With HSE06, we obtain for tetragonal ZnTa2O6 [P4_2/mnm] (temperature: 300) a HSE06 BTE lattice thermal conductivity κ_L in the best-conducting direction at room temperature of 4.66 W/mK, a HSE06-BTE average κ_lat at room temperature with no isotope scattering of 4.39 W/mK, a fractional four-phonon scattering rate Γ_4/Γ_tot of heat-carrying phonons at room temperature from the HSE06 Boltzmann transport equation (BTE) of 13.3 %, a phonon mean free path at 50% cumulative lattice thermal conductivity at room temperature (BTE, HSE06) of 11.2 nm, a κ_lat (a axis, 300 K, HSE06 BTE) of 4.66 W/mK and a lattice thermal conductivity along the b axis at room temperature from the Boltzmann transport equation with HSE06 of 4.66 W/mK.
With r2SCAN, we obtain for tetragonal ScInS3 [I4_1/amd] a formation energy from the elements of -1.5 eV/atom.
Calculations on GeAsTe2 [P4/mmm] with r²SCAN+rVV10 yield a spin polarization P of the electric current (P < 0 for minority spin) of 0.00 %, a v_F (rms) of 10.98 10⁵ m/s, a lowest Drude plasma frequency in any crystal direction of 7.72 eV, a resistivity × mean free path (ρλ) of 9.5 10⁻¹⁶ Ω m², a product of bulk resistivity and mean free path along the most favourable axis of 9.1 10⁻¹⁶ Ω m² and a worst-axis ρλ product of 10.0 10⁻¹⁶ Ω m².
As measured, Mg2SiO4 (Pnma) has a band gap of 7.8 eV (forsterite). With r²SCANh, we obtain for forsterite (Mg2SiO4) [Pnma] a theoretical E_gap of 6.6 eV.
With PBEsol, with HSE06's band energies, we obtain for Rb2BaBr4 [I-42d] a hole momentum relaxation time of 1 fs, a μ_p ∥ c (uniaxial crystal) of 1 cm² V⁻¹ s⁻¹, a hole mobility μ_h along the most favorable axis, calculated with full matrix elements of 1 cm² V⁻¹ s⁻¹, an abs(S) at n_h = 10¹⁸ cm⁻³ (same model) of 640 μV/K, a density of states effective mass m*_d of holes from HSE06 bands of 4.10 m0 and an ab-plane electron mobility μ_e for tetragonal, trigonal or hexagonal symmetry of 36 cm² V⁻¹ s⁻¹.
With r2SCAN, we obtain for tetragonal Sc2Ni2In [P4/mbm] a spin polarization P of the electric current (P < 0 for minority spin) of 0.00 %, a lowest Drude plasma frequency in any crystal direction of 2.64 eV, a max. eigenvalue of the ω_p tensor of 4.42 eV, a resistivity × mean free path (ρλ) of 18.7 10⁻¹⁶ Ω m², a product of bulk resistivity and mean free path along the most favourable axis of 12.0 10⁻¹⁶ Ω m² and a worst-axis ρλ product of 25.9 10⁻¹⁶ Ω m².
With r²SCAN+rVV10, we obtain for tetragonal Ga4SnSb2S [I-42m] a bulk modulus B_0 of 55 GPa.
With the Boltzmann equation for a metal (on r²SCAN's electron-phonon coupling, with PBEsol's spin-orbit correction), we obtain for orthorhombic Hf2ZnN [Cmcm] a conduction-electron mean free path at room temperature calculated with r2SCAN plus any correction for spin-orbit interaction of 3.6 nm, a r2SCAN electron-phonon resistivity at room temperature, SOC-corrected where applicable of 65.40 μΩ-cm, a r2SCAN square-wire resistivity ρ (w = 8 nm, T = 300 K, any SOC correction included) of 50.2 μΩ-cm, a Drude relaxation time at room temperature (r2SCAN, with any spin-orbit correction) of 6.6 fs, a ratio of worst-direction to best-direction resistivity in r2SCAN, after any SOC correction of 2.26 and a r2SCAN electron-phonon resistivity at room temperature in the lowest-resistivity direction, including any SOC correction of 42.13 μΩ-cm.
With r2SCAN, we obtain for tetragonal TiV3 [P4/nmm] a largest atom-resolved magnetic moment of 1.72 Bohr magnetons, a saturation magnetisation μ_0M_s of 0.00 T, a Fermi-level spin polarization magnitude of 0.00 % and an energy of the lowest non-ferromagnetic order relative to the ferromagnetic state of -62 meV per magnetic atom.
With r²SCAN+rVV10, we obtain for Cd3ZnS4 [Pmn21] a G of 19 GPa and a modulus of elasticity of 53 GPa.
Calculations on orthorhombic Mn5Ga [Cmmm] with r2SCAN yield a ⟨ε_2^inter⟩ (λ = 800–2500 nm) of 34.3, an average C_abs/V of a small sphere in water (λ = 700–1350 nm) of 7.9 μm² per μm³ and an average C_abs/V of a small sphere in water (λ = 400–700 nm) of 17.5 μm² per μm³.
Calculations on MgNi4O8 [R-3m] with r²SCAN+U with the gap of HSE06, with independent particles yield an imaginary refractive index k of the film at 193 nm of 1.26 and a real part of the film's complex refractive index at 193 nm of 1.26.
Calculations on ScCo2Si2 [I4/mmm] with isotropic Eliashberg theory in r²SCAN yield an isotropic Migdal–Eliashberg critical temperature of 0.0 K.
Calculations on cubic Mg6SiO8 [Fm-3m] with HSE06 yield a formation energy from the elements of -2.8 eV/atom.
Calculations on Tl4Ca3O9 [Cm] with r²SCAN0 yield an electronic dielectric constant of 4.46, a min ω_opt(Γ) of 29 cm-1 and a maximum phonon frequency ω_max at Γ (with NAC) of 635 cm-1.
Calculations on orthorhombic YRhGe2 [Cmcm] with r2SCAN yield a bulk modulus B_0 of 116 GPa.
Calculations on tetragonal CdAu2O4 [I4_1/a] with r²SCAN+U yield a V/N of 13 Å³ per atom.
Calculations on Pt6ZnIn [P4/mmm] with r2SCAN yield a net magnetization of 0.0 μB per atom.
Calculations on tetragonal In2BiAs [I-42d] with r²SCAN+rVV10 yield a bulk modulus B_0 of 48 GPa.
With r2SCAN, we obtain for trigonal Sr3Al3NbSi2O14 [P321] (temperature: 300) a lattice thermal conductivity along [001] at room temperature obtained by solving the BTE with r2SCAN force constants of 3.45 W/mK.
With r²SCANh, we obtain for CsNbS5 [P21/c] a theoretical minimum direct band gap of 2.23 eV, a theoretical band-gap energy (incl. SOC) of 2.20 eV, a mass per unit volume of 3.39 g/cm³ and a formation energy with respect to competing phases of -2 meV/atom.
With strained cells' levels (r²SCAN, without spin-orbit coupling), we obtain for CuAl3As2Se2 [P-4m2] a deformation potential constant E_1 for electrons of 2.0 eV.
With r2SCAN, we obtain for the C15 MgZn2 (311) surface a surface energy of 1.0 J/m².
Calculations on 2H-MoS2 [P63/mmc] with full matrix elements in PBEsol, on HSE06's bands yield an electron mobility calculated with full electron–phonon matrix elements of 200 cm² V⁻¹ s⁻¹ and a hole mobility μ_h (full matrix elements) of 300 cm² V⁻¹ s⁻¹.
In experiments on TaN (P6/mmm), the volume is 11.28 Å³/atom (diffraction). With r²SCAN+rVV10, we obtain for δ-TaN [Fm-3m] a V/N of 11 Å³ per atom.
Calculations on trigonal Fe2Al4O9 [P-3c1] with r2SCAN yield a net magnetization of 0.0 μB per atom.
With r²SCAN+rVV10, we obtain for orthorhombic Ag2Te3 [Fdd2] a formation energy from the elements of 0.1 eV/atom.
With r²SCANh, we obtain for tetragonal KGaTe2 [I-42d] (remark: without LO-TO splitting) a highest Γ-point phonon frequency of 216 cm-1.
Calculations on Zr3Zn3N [Fd-3m] with r2SCAN yield a r2SCAN electron-phonon resistivity at room temperature in the lowest-resistivity direction, including any SOC correction of 127.89 μΩ-cm.
With r2SCAN, we obtain for B1 YAs a r2SCAN electron-phonon resistivity at room temperature in the lowest-resistivity direction, including any SOC correction of 35.57 μΩ-cm and a phonon-limited resistivity–density product at room temperature of 195.9 μΩ cm g/cm³.
With r2SCAN, we obtain for orthorhombic Tb3Cu4Sn2Ge2 [Immm] a formation energy from the elements of -0.7 eV/atom.
With phonons alone in r²SCAN, at 300 K, we obtain for orthorhombic Th4GeAs3 [Cmmm] an electron mean free path λ at room temperature (r2SCAN) of 8.4 nm.